CdPTe₃ in R3̄, freestanding sheet, 1 layer
functional: rev-vdW-DF2
hole effective mass (harmonic mean over directions): 0.194 m_0

NiAs-type chromium monoantimonide
functional: GGA-PBEsol
lattice parameter along the a axis: 3.946 Å
length of lattice vector c: 5.729 Å
calculated density: 7.469 g/cc
avg. NN distance rNN: 2.691 Å
minimum atomic pair distance r_min: 2.691 Å
measured: a = 4.117, c = 5.434 Å (single crystal, 120 K, single-crystal X-ray diffraction), density = 7.11 g/cm³

BiSbSeTe₂ in R3m, freestanding sheet, 3 layers
functional: LDA+SOC
remark: doubtful: it includes the strain energy of another functional's geometry
cleavage energy: 0.39 J/m^2

B1 zinc monoxide, Sb_Zn defect, 1 in 27
functional: GGA-PBE
lattice parameter along the a axis: 4.381 Å
average distance from the dopant site to its 6 nearest neighbors: 2.283 Å
change in average atomic volume: 2.990 %

AsPTa₂ in Imm2
functional: vdW-DF-C09
average DOS within approximately ±0.4 eV of the Fermi level: 0.205 states/eV per atom

elemental lithium (Li), slab model of the (0001) surface, about 10 Å thick, with Au for the outermost Li
functional: r²SCAN
work function: 4.41 eV

GeIn₂Te₄, freestanding sheet
functional: GGA-PBEsol
work function: 5.16 eV

I₂O₆S in C2/c, freestanding sheet, 2 layers
functional: PBE+D3(BJ)
cleavage energy: 0.25 J/m^2

Cr2CO in P-6m2
functional: AM05
remark: doubtful: it includes the strain energy of another functional's geometry
heat of formation: -0.69 eV per atom

SSeTe₄Y₄ in Imm2, I_Te defect (site 1 of 2), 1 in 12
functional: LDA
remark: doubtful: it relaxed to a cell whose proportions differ from the given one's by over 8%
calculated widest gap in the density of states around EF: 0.731 eV
calculated energy of the lowest unoccupied state relative to the highest occupied state: 0.000 eV

MoSSe in P1̄, In_Mo defect (site 1 of 2), 1 in 8
functional: PBE+D3(BJ)
substitution energy: 5.01 eV

In₄S₂SeTe in Pm, freestanding sheet, 2 layers
functional: LDA
remark: doubtful
electron affinity χ: 4.49 eV

Ga₃In₂P₅ in Cm, Pb_Ga defect (site 3 of 3), 11.1% Pb
functional: mBJ
calculated widest gap in the density of states around EF: 1.176 eV
calculated energy of the lowest unoccupied state relative to the highest occupied state: 0.000 eV
measured: Ga0.6In0.4P (alloy, F-43m): band gap = 1.85 eV (approximate, 30-35 nm film made by In ion implantation into GaP(111) and annealing)

Tl2SrPbI6 in C2/m
functional: PET-MAD-S 1.6 (machine-learned potential)
modulus of rigidity (Hill average): 6.55 GPa
VRH Young's modulus: 17.28 GPa
max. Γ phonon freq. (computed cell): 131.0 cm-1
enthalpy of mixing ΔH_mix from the Cmcm end members TlPbI₃ and TlSrI₃: -1.175 meV/atom
ν (Hill average): 0.318
longitudinal sound speed in the polycrystalline material: 2.084 km s⁻¹

nickel (Ni), (111) slab, 10.2 Å film
functional: GGA-PBE
work function: 5.03 eV
measured: work function = 5.2 eV ((111) face)

SSeSn in P2₁/m, freestanding sheet, 2 layers
functional: PBE+D3(BJ)
calculated electronic band gap: 0.77 eV
measured: SSeSn (alloy, P-3m1): band gap = 1.59 eV (nanostructure, diffuse reflectance)

AlAs₃GaIn in P3m1
functional: LDA
remark: without LO-TO splitting
highest Γ-point phonon frequency: 366 cm-1

HfS₈Sn₃ in R3̄m, P_S defect (next to 3 Sn), 1 in 32
functional: HSE
calculated widest gap in the density of states around EF: 1.107 eV
calculated energy of the lowest unoccupied state relative to the highest occupied state: 1.107 eV
total spin moment ms of the cell: 1 Bohr magnetons
largest atomic spin magnetic moment: 0.311 Bohr magnetons

platinum disulphide (PtS₂) in P3̄m1, freestanding sheet, 3 layers
functional: GGA-PBEsol
E_vac − E_VBM: 5.22 eV

wurtzite CdTe in P63mc, (10-10) surface, 15.9 Å film
functional: r²SCAN
calculated electronic band gap: 1.61 eV
measured: CdTe (P63mc): band gap = 1.47 eV (film, UV-Vis absorption)

Al₄C₅Hf₂ in R3̄m, neutral Vac_C defect (next to 3 Al and 3 Hf), 33-atom cell
functional: GGA-PBE
average DOS within approximately ±0.4 eV of the Fermi level: 0.136 states/eV per atom

diarsenic triselenide (As₂Se₃) in C2/m, freestanding sheet, 1 layer
functional: revPBE+D3(BJ)
hole effective mass (harmonic mean over directions): 0.404 m_0

lithium manganese dioxide (LiMnO₂) in Fddd, neutral Vac_Mn defect, 32-atom cell
functional: GGA-PBEsol
average displacement of first-nearest-neighbor atoms away from the defect site: 0.142 Å
greatest distance moved by any host atom: 0.431 Å

Ga₂SSe in P6₃mc, freestanding sheet, 2 layers
functional: r2SCAN+D3(BJ)
cleavage energy: 0.27 J/m^2